Computed values

## cubic Ru₂FePb (space group Fm-3m)
AM05 results
bulk modulus: 208 GPa

## TiPt4Te6Se4 (space group P3m1)
vdW-DF-cx results
volume: 23.6 Å³/atom

## trigonal ordered AlSe₀.₇₅S₀.₂₅ (space group P3m1), +1.6% biaxial strain in the (0001) plane
RPBE+D3+SOC results
computed band gap: 1.19 eV

## zinc-blende ZnO, +1.5% biaxial strain in the (111) plane
DFT-PBEsol results
lattice constant a: 4.585 Å
density: 5.612 g/cm³
mean distance to the nearest neighbour: 1.982 Å
shortest distance from Zn to its first shell of neighbours: 1.982 Å
longest distance from Zn to its first shell of neighbours: 1.987 Å
strain normal to the (111) plane: -1.308 %
measured: unstrained ZnO (zinc-blende, F-43m): a = 4.47 Å; unstrained ZnO (zincite, P63mc): density = 5.6 g/cm³ (synthetic)

## tetragonal ordered Sc₀.₂₅In₀.₂₅Al₀.₅N (space group I-4)
DFT-PBEsol results
remark: doubtful
hole mass (harmonic mean over directions): 1.562 m_e

## anatase titanium dioxide (space group I4₁/amd)
DFT (LDA) results
lowest optical phonon at the zone centre (negative if imaginary): 157.9 cm⁻¹

## orthorhombic CoP (cobalt monophosphide) (space group Pnma)
PET-OMat-S (machine-learned potential) results
energy of formation: -0.60 eV/atom
measured: formation enthalpy = -146 kJ/mol, or -0.757 eV/atom (298 K)

## fcc yttrium trihydride, +2.4% biaxial strain in the (001) plane, other dimensions held
AM05 results
computed band gap: 0.00 eV
measured: unstrained YH3 (P-3c1): optical gap = 2.8 eV

## rhombohedral ordered ScIn₀.₅Ga₀.₅S₃ (space group R3)
DFT (LDA) results
remark: doubtful
hole mass (harmonic mean over directions): 0.698 m_e

## fluorite magnesium fluoride, -1% uniaxial strain along [110]
vdW-DF-cx results
mean electron mass: 0.49 m_e

## orthorhombic Zr₂TiVSi₄ (space group Pmmm)
DFT-PBE results
lattice constant a: 3.704 Å
lattice constant b: 4.549 Å
lattice constant c: 7.573 Å
density: 5.122 g/cm³
mean distance to the nearest neighbour: 2.599 Å
shortest distance from Ti to its first shell of neighbours: 2.552 Å

## Ga3AlP4 (space group P3m1)
GW (G0W0 from PBEsol) results
computed smallest direct gap: 2.300 eV

## tetragonal Si₂CGe (space group I-42d), -1% biaxial strain in the (001) plane
GLLB-SC results
remark: doubtful
hole mass (harmonic mean over directions): 0.634 m_e

## rhombohedral Ti₈C₅ (space group R-3m), -0.75% uniaxial strain along [0001]
DFT-PBE results
density of states within about 0.4 eV of the Fermi level: 0.508 states/eV per atom
energy relative to the unstrained cell: 0.593 meV/atom
uniaxial stress, positive in tension: -2.062 GPa

## cubic Eu₃Co₆Ga₂ (space group Im-3m)
PBE+U results
volume: 17.0 Å³/atom

## monoclinic RuNi₃SiGe₃ (space group Pm)
DFT-r2SCAN results
density of states within about 0.2 eV of the Fermi level: 0.260 states/eV per atom

## monoclinic ordered Ge₀.₅Si₂.₅N₄ (space group Pm)
LAK results
computed band gap: 5.02 eV

## TaMoS2Se2 (space group P3m1), -1.5% biaxial strain in the (0001) plane
PBE+D3(BJ) results
density of states within about 0.2 eV of the Fermi level: 0.436 states/eV per atom
energy relative to the unstrained cell: 6.917 meV/atom
mean in-plane stress, positive in tension: -3.748 GPa

## tetragonal Mg₂ZnAs₂ (space group I4/mmm)
DFT-PBEsol results
lowest optical phonon at the zone centre (negative if imaginary): -27.07 cm⁻¹

## tetragonal ordered Ga₀.₅Al₀.₅P₀.₂₅As₀.₇₅ (space group P-4m2), +1% biaxial strain in the (001) plane, other dimensions held
DFT (LDA) results
mean electron mass: 0.08 m_e

## trigonal ordered Hg₀.₅Mg₀.₅Se (space group P3m1), P3m1 order with 12% unlike pairs
DFT-PBEsol results
volume: 27.6 Å³/atom

## cotunnite-type calcium hydride (space group Pnma)
DFT-PBEsol results
mean electron mass: 0.70 m_e

## Ni2GeSi (space group P21/m)
PET-OMat-S (machine-learned potential) results
energy of formation: -0.38 eV/atom

## Sc2GaAlSe6 (space group R3)
DFT-PBEsol results
volume: 23.0 Å³/atom

## monoclinic ordered WS₁.₂₅Se₀.₇₅ (space group Cm), -1% uniaxial strain along [001]
PBE+D3(BJ) results
volume: 18.2 Å³/atom

## orthorhombic WTiS₄ (space group Imma), at 15 GPa
r2SCAN+SOC results
computed band gap: 0.00 eV

## tetragonal Sr₂H₂ClBr (space group P4mm)
PET-MAD-S 1.6+D3(BJ) (machine-learned potential) results
volume: 20.4 Å³/atom

## trigonal Ge₅C₇ (space group P3m1), -3% biaxial strain in the (0001) plane
DFT (LDA) results
computed band gap: 0.00 eV

## tetragonal Sr₂TiRuO₆ (space group I4/m), -2% biaxial strain in the (110) plane
DFT-PBEsol results
density of states within about 0.2 eV of the Fermi level: 0.553 states/eV per atom

## Sn4Se5S3 (space group Cm), +1% uniaxial strain along [100]
PET-OMat-S+D3(BJ) (machine-learned potential) results
energy relative to the unstrained cell: 0.510 meV/atom
uniaxial stress, positive in tension: 0.649 GPa

## cubic lead hafnate (space group Pm-3m)
optB88-vdW results
computed band gap: 2.40 eV
measured: PbHfO3 (perovskite, Pbam): band gap = 3.4 eV (optical measurement)

## bixbyite indium oxide (space group Ia-3)
revPBE results
volume: 14.1 Å³/atom
measured: volume = 12.94 Å³/atom (diffraction)